Calculated properties

PBE gives L12 TaIr3 a volume of 15.1 Å³/atom. Experimentally, it has a volume of 14.70 Å³/atom (diffraction). PBE gives SrTiO3 (P4/mbm) a volume of 12.2 Å³/atom. In experiments on SrTiO3 (Pm-3m), the volume is 11.91 Å³/atom (diffraction). PET-OMat-S (machine-learned potential) gives Fe2Co3Ni3 (No. 47) (uniaxial strain ∥ [100]: -1.2%) a volume of 11.0 Å³/atom. PBEsol gives MnFe4Ni5 (P2/m) a volume of 10.7 Å³/atom.